{"formula": "rhombohedral YCdNS", "sg": "R-3m, rhombohedral", "xc": "r²SCAN+D3(BJ)", "density ρ [g/cm^3]": 5.300, "avg. NN distance rNN [Å]": 2.457, "a [Å]": 3.828, "c-axis length [Å]": 36.64, "average distance from the Cd site to its 4 nearest neighbors [Å]": 2.395}
{"formula": "Sr4La2AlInO2", "sg": "I4/mmm", "xc": "r²SCAN", "density ρ [g/cm^3]": 4.925, "avg. NN distance rNN [Å]": 2.776, "a [Å]": 7.240, "c-axis length [Å]": 10.32, "average distance from the Sr site to its 2 nearest neighbors [Å]": 2.560}
{"formula": "monoclinic LaAlS₂", "sg": "P2₁/m, monoclinic", "xc": "r²SCAN", "density ρ [g/cm^3]": 4.394, "avg. NN distance rNN [Å]": 2.533, "a [Å]": 5.835, "lattice parameter b [Å]": 3.983, "c-axis length [Å]": 7.968, "β (conventional cell) [deg]": 110.2}
{"formula": "cubic Al₃Ge", "sg": "Fm-3m, cubic", "xc": "r²SCAN", "density ρ [g/cm^3]": 3.776, "avg. NN distance rNN [Å]": 2.799, "a [Å]": 6.464, "average distance from the Al site to its 8 nearest neighbors [Å]": 2.799}
{"formula": "rhombohedral Nb₂AlN", "sg": "R-3m, rhombohedral", "xc": "GGA-PBEsol", "density ρ [g/cm^3]": 6.752, "avg. NN distance rNN [Å]": 2.347, "a [Å]": 2.976, "c-axis length [Å]": 21.82, "average distance from the Nb site to its 3 nearest neighbors [Å]": 2.168}
{"formula": "orthorhombic LaYCu₂Ga₆", "sg": "Amm2, orthorhombic", "xc": "r²SCAN", "density ρ [g/cm^3]": 7.004, "avg. NN distance rNN [Å]": 2.540, "a [Å]": 5.931, "lattice parameter b [Å]": 5.915, "c-axis length [Å]": 10.45, "d_avg (Ga site to first-shell neighbours) [Å]": 2.418}
{"formula": "rhombohedral ordered Al₀.₅Ga₀.₅F₃", "sg": "R-3, rhombohedral", "xc": "r²SCAN", "density ρ [g/cm^3]": 3.941, "avg. NN distance rNN [Å]": 1.816, "a [Å]": 4.903, "c-axis length [Å]": 12.79, "average distance from the Al site to its 6 nearest neighbors [Å]": 1.806}
{"formula": "monoclinic ordered SrBa₀.₅Ca₀.₅MgPAs", "sg": "Cm, monoclinic", "xc": "r²SCAN", "density ρ [g/cm^3]": 3.623, "avg. NN distance rNN [Å]": 2.787, "a [Å]": 16.48, "lattice parameter b [Å]": 4.364, "c-axis length [Å]": 7.815, "β (conventional cell) [deg]": 91.20}
{"formula": "monoclinic ordered Zr₀.₅Ti₀.₅TaSi", "sg": "Cm, monoclinic", "xc": "r²SCAN", "density ρ [g/cm^3]": 9.290, "avg. NN distance rNN [Å]": 2.624, "a [Å]": 8.795, "lattice parameter b [Å]": 5.086, "c-axis length [Å]": 6.254, "β (conventional cell) [deg]": 134.6}
{"formula": "monoclinic Sb₃AlN₃As", "sg": "Pm, monoclinic", "xc": "GGA-PBEsol", "density ρ [g/cm^3]": 5.816, "avg. NN distance rNN [Å]": 2.075, "a [Å]": 5.483, "lattice parameter b [Å]": 3.171, "c-axis length [Å]": 8.596, "β (conventional cell) [deg]": 103.5}
{"formula": "hexagonal TaZr₂", "sg": "P6/mmm, hexagonal", "xc": "r²SCAN", "density ρ [g/cm^3]": 9.637, "avg. NN distance rNN [Å]": 2.889, "a [Å]": 4.953, "c-axis length [Å]": 2.948, "average distance from the Ta site to its 14 nearest neighbors [Å]": 3.178}
{"formula": "Zn2SSe", "sg": "R3m", "xc": "r²SCAN", "density ρ [g/cm^3]": 4.757, "avg. NN distance rNN [Å]": 2.361, "a [Å]": 3.907, "c-axis length [Å]": 19.16, "closest interatomic contact involving zinc [Å]": 2.328}
{"formula": "monoclinic Mg₆SSe₅", "sg": "C2/m, monoclinic", "xc": "GGA-PBEsol", "density ρ [g/cm^3]": 4.013, "avg. NN distance rNN [Å]": 2.667, "a [Å]": 6.622, "lattice parameter b [Å]": 11.47, "c-axis length [Å]": 6.620, "β (conventional cell) [deg]": 109.5}
{"formula": "hexagonal FeNiSb", "sg": "P-62m, hexagonal", "xc": "r²SCAN", "remark": "not the ground state", "density ρ [g/cm^3]": 8.471, "avg. NN distance rNN [Å]": 2.547, "a [Å]": 6.261, "c-axis length [Å]": 4.093, "Sb–neighbour distance averaged over the 9 closest atoms [Å]": 2.635}
{"formula": "TiMoNiAu", "sg": "P4mm", "xc": "r²SCAN", "density ρ [g/cm^3]": 11.17, "avg. NN distance rNN [Å]": 2.636, "a [Å]": 3.184, "c-axis length [Å]": 5.857, "average distance from the Mo site to its 14 nearest neighbors [Å]": 2.843}
{"formula": "CuAlGaS3Br", "sg": "Cm", "xc": "r²SCAN", "density ρ [g/cm^3]": 3.698, "avg. NN distance rNN [Å]": 2.264, "a [Å]": 12.46, "lattice parameter b [Å]": 3.694, "c-axis length [Å]": 6.644, "β (conventional cell) [deg]": 98.97}
{"formula": "AlIn3P4", "sg": "Cm", "xc": "r²SCAN", "density ρ [g/cm^3]": 4.231, "avg. NN distance rNN [Å]": 2.461, "a [Å]": 15.18, "lattice parameter b [Å]": 4.087, "c-axis length [Å]": 7.078, "β (conventional cell) [deg]": 117.7}
{"formula": "L10 PdZn", "sg": "P4/mmm, tetragonal", "xc": "GGA-PBEsol", "density ρ [g/cm^3]": 10.40, "avg. NN distance rNN [Å]": 2.614, "a [Å]": 3.082, "c-axis length [Å]": 2.887, "average distance from the Zn site to its 12 nearest neighbors [Å]": 2.737, "lab value": "a = 2.899, c = 3.346 Å (diffraction)"}
{"formula": "Ti₃ZnC₂ MAX phase", "xc": "r²SCAN", "density ρ [g/cm^3]": 5.139, "avg. NN distance rNN [Å]": 2.224, "a [Å]": 3.064, "c-axis length [Å]": 18.51, "average distance from the Zn site to its 12 nearest neighbors [Å]": 2.964, "lab value": "a = 3.094, c = 18.721 Å (powder XRD)"}
{"formula": "trigonal Pb₅HgSe₃Te₃", "sg": "P3m1, trigonal", "xc": "HSE", "density ρ [g/cm^3]": 8.358, "avg. NN distance rNN [Å]": 3.095, "a [Å]": 4.442, "c-axis length [Å]": 21.58, "average distance from the Hg site to its 6 nearest neighbors [Å]": 2.960}
{"formula": "monoclinic ScSbF₆", "sg": "C2/m, monoclinic", "xc": "GGA-PBEsol", "density ρ [g/cm^3]": 3.170, "avg. NN distance rNN [Å]": 2.038, "a [Å]": 10.24, "lattice parameter b [Å]": 5.953, "c-axis length [Å]": 5.911, "β (conventional cell) [deg]": 125.3}
{"formula": "rhombohedral CaTaP₂", "sg": "R-3m, rhombohedral", "xc": "r²SCAN", "density ρ [g/cm^3]": 6.110, "avg. NN distance rNN [Å]": 2.624, "a [Å]": 3.668, "c-axis length [Å]": 19.80, "average distance from the Ta site to its 6 nearest neighbors [Å]": 2.558}
{"formula": "trigonal BaSr₂ZrSn₂O₉", "sg": "P3m1, trigonal", "xc": "r²SCAN", "density ρ [g/cm^3]": 6.255, "avg. NN distance rNN [Å]": 2.206, "a [Å]": 5.815, "c-axis length [Å]": 7.119, "average distance from the Zr site to its 6 nearest neighbors [Å]": 2.074}
{"formula": "trigonal Ge₃SSe₅", "sg": "P3m1, trigonal", "xc": "r²SCAN+D3(BJ)", "density ρ [g/cm^3]": 5.324, "avg. NN distance rNN [Å]": 2.525, "a [Å]": 3.564, "c-axis length [Å]": 18.29, "average distance from the Ge site to its 6 nearest neighbors [Å]": 2.529}